First-principles data

When As1 Bi1 Mg1 O4 (Cm) is calculated with PBEsol+D3 (remark: doubtful: it includes the strain energy of another functional's geometry), the ΔE$_{mix}$ vs. C2/m MgBi$_{2}$O$_{4}$ and C2/m MgAs$_{2}$O$_{4}$ is 6.017 meV/atom. When F1 Mg1 O1 (C2/m) is calculated with DFT (PBEsol) (remark: without LO-TO splitting), the top zone-centre optical mode is 978 cm^-1. We ran OFR2 on As3 Mg2 P1 Si2 (C2) and found that its CBM effective mass is 0.35 mₑ. When FrBe2BO3F2 (R32) (+2% biaxial strain in the (0001) plane) is calculated with r2SCAN meta-GGA, the static dielectric constant ε$_{0}$ is 5. When Ge2 Nb1 Sb2 Zr1 (P4mm) is calculated with rev-vdW-DF2 (remark: without LO-TO splitting), the top zone-centre optical mode is 230 cm^-1. When ZrTi3Si4 (Cm) is calculated with r2SCAN meta-GGA, the cell volume per atom is 16 Å^3/atom. When Ba2 Li2 S5 Zr1 (C2/m) is calculated with r2SCAN+D3(BJ), the softest optical mode frequency at q = 0 (negative if unstable) is 48.63 cm^-1, the one-third of the trace of the high-frequency dielectric tensor is 5.452 and the direction-averaged n(0) is 2.335. We ran DFT (PBEsol) on La1 O1 P1 Zn1 (R$\bar{3}$m) (remark: doubtful) and found that its one-third of the trace of the high-frequency dielectric tensor is 8.932, its Tr(κ$_{L}$)/3 at 300 K is 9.639 W/m-K, its phonon thermal conductivity perpendicular to the c-axis at 300 K is 11.31 W/m-K, its κ$_{L}$ along the c axis at 300 K is 6.290 W/m-K, its average lattice thermal conductivity of the isotopically pure crystal at 300 K is 9.885 W/m-K and its direction-averaged n(0) is 2.989. We ran DFT (PBEsol) on Au2 Ga1 Hf1 (P4/mmm) and found that its product of resistivity and electron mean free path in the ab plane is 7.170 10⁻¹⁶ Ω m² and its ρλ along the c-axis is 15.02 10⁻¹⁶ Ω m². We ran r2SCAN meta-GGA on Al1 As2 In2 N1 (P3m1) and found that its ΔH$_{f}$ is -0.3 eV/atom. We ran MACE-MPA-0 (machine-learned potential) on Ga2 Mg1 Sr1 Zn1 (I$\bar{4}$m2) (remark: without LO-TO splitting) and found that its top zone-centre optical mode is 211 cm^-1. When Pt7 Sn1 (Fm$\bar{3}$m) is calculated with r2SCAN-L, the ΔH$_{f}$ is -0.2 eV/atom. Measurements on Ge1 Ir1 (Pnma) find a = 5.605, b = 3.484, c = 6.296 Å (orthorhombic MnP-type, Pnma setting, single crystal X-ray diffraction, on the paper's own axes). When Ge1 Ir1 (Pnma) is calculated with r2SCAN meta-GGA, the theoretical density is 14.02 g/cc, the mean NN distance is 2.482 angstrom, the unit cell dimension a is 5.571 angstrom, the cell parameter along the b axis is 3.585 angstrom, the unit cell dimension c is 6.281 angstrom and the mean distance d$_{avg}$ of the 8 nearest atoms from the Ge site is 2.646 angstrom. We ran DFT (PBEsol) on Hf1 N1 Zr3 (Pm$\bar{3}$m) and found that its cell volume per atom is 18 Å^3/atom. Measurements on unstrained Cu2ZnSnSe4 (I-42m) find a volume of 22.93 Å³/atom (diffraction). We ran DFT (PBEsol) on stannite-type Cu$_{2}$ZnSnSe$_{4}$ ([110] axis strained uniaxially by -0.8%) and found that its cell volume per atom is 23 Å^3/atom. We ran r2SCAN meta-GGA on Au1 Ba1 P1 Sr1 (F$\bar{4}$3m) (remark: without LO-TO splitting) and found that its top zone-centre optical mode is 146 cm^-1. When Au1 Y2 Zn1 (P4/mmm) is calculated with rMS-RPBEl, the ΔH$_{f}$ is -0.7 eV/atom. We ran WC on Bi2 Ga1 In2 P1 (P3m1) and found that its DOS within ~0.2 eV of E$_{F}$ is 0.127 states/eV per atom. We ran DFT (PBEsol) on Al8 Sr3 Y1 (P3m1) (in the unit cell of Ca$_{3}$YAl$_{8}$) and found that its DOS within ~0.4 eV of E$_{F}$ is 0.531 states/eV per atom. When Al2 Co3 V1 (P4/mmm) (uniaxial ε_[001] = +2.4%, ε$_{⊥}$ = 0) is calculated with HSE06 hybrid DFT (remark: doubtful: the run may have ended in a false, metastable or unconverged electronic or spin state), the softest optical mode frequency at q = 0 (negative if unstable) is -325.4 cm^-1. When Br1 Cl3 Sb4 Se4 (P3m1) is calculated with r2SCAN meta-GGA (remark: doubtful: it includes the strain energy of another functional's geometry), the ΔH$_{f}$ is -0.6 eV/atom. When C2 Sc2 Ti1 (C2/c) is calculated with r2SCAN+SOC, the ΔH$_{f}$ is -0.8 eV/atom. When Ca1 Ge2 Ir2 (I4/mmm) is calculated with MS-PBEl (remark: doubtful: it includes the strain energy of another functional's geometry), the ΔH$_{f}$ is -0.7 eV/atom. We ran PBEsol+SOC on Au1 Co1 P1 (P4/nmm) (in the unit cell of RhCoP) and found that its DOS within ~0.2 eV of E$_{F}$ is 0.741 states/eV per atom.